First-principles data

[r2SCAN+rVV10] 2H-Te2W, absolute temperature 600 K: median free path of the heat carriers = 58 nm, median speed of heat-carrying phonons = 2.1 km s⁻¹, median lifetime of heat-carrying phonons = 23 ps
[r2SCAN+rVV10] orthorhombic BaP2SrZn in Cmc2_1: P_s = 10.0 μC cm⁻², barrier height for polarisation switching, upper bound = 40.8 meV per atom, upper bound to the double-well depth of the polar distortion = 40.8 meV per atom, upper bound on the theoretical polarization switching field = 32.4 MV/cm, total-energy difference E(nonpolar reference) − E(polar) = 40.8 meV per atom
[r2SCAN + SOC] monoclinic LiO4RbS in P2_1/c, negative charge carriers (e⁻): thermopower at 900 K for a doping level of 1e+18 cm⁻³ = -566 uV/K, thermopower at 900 K for a doping level of 1e+19 cm⁻³ = -369 uV/K, thermopower at 900 K for a doping level of 1e+20 cm⁻³ = -183 uV/K
[DFT-r2SCAN] tetragonal S2Sr in I4/mcm: electron Fröhlich coupling constant = 1.82, binding energy of the electron polaron = 52 meV, e⁻ polaron eff. mass = 0.86 m₀, hole polaron coupling constant (Froehlich alpha) = 1.73, binding energy of the hole polaron = 49 meV, effective mass of the hole polaron = 0.77 m₀
[r2SCAN+rVV10] monoclinic B2K2Se7 in C2/c (remark: without LO-TO splitting): highest-frequency Γ mode without LO–TO splitting = 669 cm^-1
[DFT-r2SCAN] Y2Cu(SO4)2(TeO3)2 in P-1, at 600 K: phonon frequency at 50% of cumulative κ_lat (grain size 100 nm) = 55 cm^-1, phonon frequency at 90% of cumulative κ_lat (grain size 100 nm) = 415 cm^-1
[DFT-r2SCAN] tetragonal BaLa2O5Pd in P4/mbm: peak center of the strongest Raman line = 167 cm^-1, area % of the strongest Raman peak = 35, differential Raman cross section per unit volume of the strongest line = 220 ×10⁻⁹ per cm per sr, Raman efficiency (total) = 630 ×10⁻⁹ per cm per sr, directionally averaged high-frequency permittivity = 5.24
[r2SCAN+rVV10] MnPS4 in C2/m: vibrational contribution to the free energy at 50 K = 50 meV per atom, vibrational contribution to the free energy at 100 K = 49 meV per atom, vibrational contribution to the free energy at 200 K = 39 meV per atom, vibrational contribution to the free energy at 298 K = 20 meV per atom, vibrational contribution to the free energy at 600 K = -76 meV per atom, vibrational contribution to the free energy at 1000 K = -262 meV per atom
[DFT-r2SCAN] cubic NbO in Pm-3m: mean CLTE (1000 K) = 7.0 ppm/°C, mean CLTE (1300 K) = 7.1 ppm/°C
[r2SCAN+U] orthorhombic LiO8U3 in Amm2: root-mean-square displacement of Li along one axis at 0 K = 0.083 Å, root-mean-square displacement of U along one axis at 0 K = 0.025 Å, root-mean-square displacement of O along one axis at 0 K = 0.063 Å
[r2SCAN + SOC] Bi2O3 in P21/c, holes: thermopower at 900 K for a doping level of 1e+18 cm⁻³ = 732 uV/K, thermopower at 900 K for a doping level of 1e+19 cm⁻³ = 534 uV/K, thermopower at 900 K for a doping level of 1e+20 cm⁻³ = 335 uV/K, thermopower at 900 K for a doping level of 1e+21 cm⁻³ = 138 uV/K
[r2SCAN+rVV10] LiSb2F7 in Pnma: square root of the a-axis mean-square displacement of Li at 298 K = 0.138 Å, √⟨u_b²⟩ of Li at 298 K = 0.120 Å, √⟨u_c²⟩ of Li at 298 K = 0.134 Å, square root of the a-axis mean-square displacement of Sb at 298 K = 0.109 Å, √⟨u_b²⟩ of Sb at 298 K = 0.097 Å, √⟨u_c²⟩ of Sb at 298 K = 0.111 Å
[DFT-r2SCAN] monoclinic Ca2MoO6Sn in P2_1/c: root-mean-square displacement of Ca along one axis at 0 K = 0.048 Å, root-mean-square displacement of Sn along one axis at 0 K = 0.029 Å, root-mean-square displacement of Mo along one axis at 0 K = 0.030 Å, root-mean-square displacement of O along one axis at 0 K = 0.057 Å
[r2SCAN+U] rhombohedral CoO6Sc2Ti in R3, absolute temperature 300 K: intragrain lattice thermal conductivity along a for a grain size of 100 nm = 5.2 W/mK, lattice thermal conductivity along the b axis within a single 100 nm grain = 5.2 W/mK, intragranular κ_lat along the c axis (grain size 100 nm) = 5.1 W/mK
[DFT-r2SCAN] triclinic F6GaPd in P-1: root-mean-square displacement of Pd along one axis at 298 K = 0.075 Å, root-mean-square displacement of Ga along one axis at 298 K = 0.079 Å, root-mean-square displacement of F along one axis at 298 K = 0.106 Å
[r2SCAN+rVV10] vacancy-ordered double perovskite Br6Rb2Ti: specific isochoric heat capacity c_v at T = 298 K = 0.312 J/(g K)
[r2SCAN + SOC] monoclinic Bi4La2O9 in C2: thermoelectric power of the undoped crystal at 900 K = -350 uV/K
[DFT-r2SCAN] rhombohedral Cr3InS8Zn2 in R-3m, absolute temperature 300 K: median free path of the heat carriers = 190 nm, median speed of heat-carrying phonons = 3.1 km s⁻¹, median lifetime of heat-carrying phonons = 57 ps
[r2SCAN+rVV10] tetragonal CuIn5Se8 in P-42m: highest phonon frequency ω_max = 239 cm^-1, highest Γ-point LO phonon wavenumber = 236 cm^-1, centroid of the phonon DOS = 134 cm^-1, T_D derived from the average phonon frequency = 258 K, widest phononic band gap = 18 cm^-1, phonon zero-point energy E_ZP = 25.0 meV per atom
[DFT-r2SCAN] monoclinic FeRh2Se4 in C2/m, absolute temperature 300 K: median phonon group velocity (heat-carrying modes, κ_max direction) = 1.9 km s⁻¹, median lifetime of the phonons responsible for heat conduction along the easiest heat-flow direction = 4.7 ps
[r2SCAN + SOC] trigonal Cu2GaO4Sc in P-3m1 (remark: The undoped crystal's own electrons and holes change the coefficient by 10 μV/K or more up to 10¹⁸ per cm³ at 900 K, and the second set's often at heavier doping and lower temperature too. Those values hang on the gap, and on giving electrons and holes the same relaxation time. r2SCAN usually makes a gap too narrow. HSE06 gives these bands a gap of 2.50 eV): undoped thermopower at 900 K with ∇T along a = -382 uV/K, c-axis Seebeck coefficient α_c (undoped, T = 900 K) = -670 uV/K
[DFT-r2SCAN] rhombohedral LiSe8Sr4Tm3 in R-3m: highest phonon energy ħω_max = 25 meV
[r2SCAN+rVV10] rhombohedral PtS2 in R-3m (remark: without LO-TO splitting): highest-frequency Γ mode without LO–TO splitting = 347 cm^-1; vs experimental value: PtS2 (P-3m1): highest zone-centre phonon = 343 cm⁻¹ (film, Raman)
[DFT-r2SCAN] monoclinic Ba3IrO6Zn in C2/c, absolute temperature 300 K: median free path of the heat carriers = 25 nm, median speed of heat-carrying phonons = 2.5 km s⁻¹, median lifetime of heat-carrying phonons = 8.7 ps